We ran PBEsol on Rh3As2 (P-4m2) and found that its calculated electronic band gap is 0.0 eV.

When hexagonal ordered Si₀.₅Ge₀.₅ (P6̄m2, #187) (+2.4% shear strain between [0001] and [11-20]) is calculated with GFN1-xTB (tight binding) (remark: doubtful: the gap is so narrow that the bands may be crossed or inverted), the calculated electronic band gap is 0.1 eV. As measured, Si0.5Ge0.5 (alloy, amorphous) has an optical gap of 1.43 eV (film, hydrogenated a-Si,Ge:H, about 50 at.% Ge, magnetron sputtered, Tauc plot).

When trigonal AlGa₅N₄As₂ (P3m1, #156) is calculated with HISS, the calculated electronic band gap is 0.0 eV.

When trigonal strontium calcium telluride (Sr₂CaTe₃) (P3̄m1, #164) is calculated with DD-RSH-CAM, the calculated electronic band gap is 2.8 eV.

When tetragonal TiNi₂Cu intermetallic (P4/mmm, #123) is calculated with OFR2, the calculated electronic band gap is 0.0 eV.

When triclinic Zr₄W intermetallic (P1̄, #2) is calculated with rev-vdW-DF2, the calculated electronic band gap is 0.0 eV.

We ran HSE12s on rhombohedral Ga₅InBN₇ (R3m, #160) and found that its calculated electronic band gap is 2.1 eV.

When trigonal sodium thorium phosphide (Na₂ThP₂) (P3̄m1, #164) (+4.5% uniaxial strain along [0001]) is calculated with HSE06, the calculated electronic band gap is 1.9 eV.

When A15 vanadium-gallium (+1.5% biaxial strain in the (001) plane) is calculated with PBEsol, the calculated electronic band gap is 0.0 eV. Experimentally, unstrained V3Ga (Pm-3n) has a band gap of 0 eV (a metal, no gap).

We ran HSE06 on hexagonal ZnTi₅ intermetallic (P6̄m2, #187) and found that its calculated electronic band gap is 0.0 eV.

When hexagonal RuAl₄ intermetallic (P6̄m2, #187) (on the lattice of AgAl4) is calculated with HSEsol, the calculated electronic band gap is 0.0 eV.

When SnBi2Se2Te2 (R3m) (-1.6% biaxial strain in the (0001) plane) is calculated with vdW-DF-cx, the calculated electronic band gap is 0.0 eV.

When rhombohedral GaZnAsS (R3m, #160) is calculated with HISS, the calculated electronic band gap is 2.4 eV.

We ran HSE12 on monoclinic Cd₂ScPd₂ intermetallic (C2/m, #12) and found that its calculated electronic band gap is 0.0 eV.

When tetragonal BaCdPt₂Ga intermetallic (I4̄m2, #119) is calculated with HSE06, the calculated electronic band gap is 0.0 eV.

We ran HSE06 on tetragonal BaGa₄Zn₃ intermetallic (P4/mmm, #123) and found that its calculated electronic band gap is 0.0 eV.

When triclinic Ge₄AsP₃Se₄ (P1, #1) is calculated with HSE06+D3(BJ), the calculated electronic band gap is 1.0 eV.

We ran HISS on trigonal Sc₂H₂FBr₃ (P3m1, #156) and found that its calculated electronic band gap is 4.5 eV.

When rhombohedral CaSrNBr (R3̄m, #166) is calculated with AM05, the calculated electronic band gap is 2.1 eV.

We ran WC on tetragonal potassium magnesium tin telluride (K₂MgSnTe₄) (I4̄2m, #121) and found that its calculated electronic band gap is 0.8 eV.

When rhombohedral barium bismuth zirconium oxide (BaBi₂ZrO₆) (R3̄, #148) (at 4.5 GPa) is calculated with GLLB-SC, the calculated electronic band gap is 4.8 eV.

We ran HSE06 on monoclinic ordered Sn₀.₅Ge₀.₅Se₂ (C2, #5) (-3% uniaxial strain along [100]) and found that its calculated electronic band gap is 2.4 eV.

When rhombohedral KNbO3 (R3m) (+3% uniaxial strain along [11-20]) is calculated with DD-r2SCANH, the calculated electronic band gap is 4.2 eV.

When NiAl2 (Fm-3m) is calculated with BLYP, the calculated electronic band gap is 0.0 eV.

We ran CAM-B3LYP on triclinic barium lead gallium oxide (BaPb₃Ga₄O₁₀) (P1, #1) and found that its calculated electronic band gap is 6.5 eV.

When tetragonal barium scandium tantalum oxide (Ba₂ScTaO₆) (P4/mmm, #123) is calculated with HSE06, the calculated electronic band gap is 4.5 eV. When Ba2ScTaO6 (Fm-3m) is measured, the band gap is 4.66 eV (powder, diffuse reflectance).

We ran HISS on orthorhombic lanthanum copper germanide (La₃CuGe₃) (Imm2, #44) (-3% biaxial strain in the (001) plane, other dimensions held) and found that its calculated electronic band gap is 0.0 eV.

When rhombohedral sodium gadolinium selenide (NaGdSe₂) (R3̄m, #166) is calculated with HSE06+SOC, the calculated electronic band gap is 2.2 eV.

We ran r²SCAN on hexagonal Zr₂N₂Te (P6₃/mmc, #194) and found that its calculated electronic band gap is 0.0 eV.

We ran HSE12 on orthorhombic tungsten vanadium silicide (WV₂Si₆) (C222, #21) and found that its calculated electronic band gap is 0.0 eV.

When cubic calcium magnesium germanide (CaMgGe) (F4̄3m, #216) is calculated with GW (G0W0 from r2SCAN), the calculated electronic band gap is 1.2 eV.

When trigonal Zn₄Cd₂S₃Se₃ (P3m1, #156) (+1% biaxial strain in the (10-10) plane, other dimensions held) is calculated with HSE06, the calculated electronic band gap is 1.6 eV.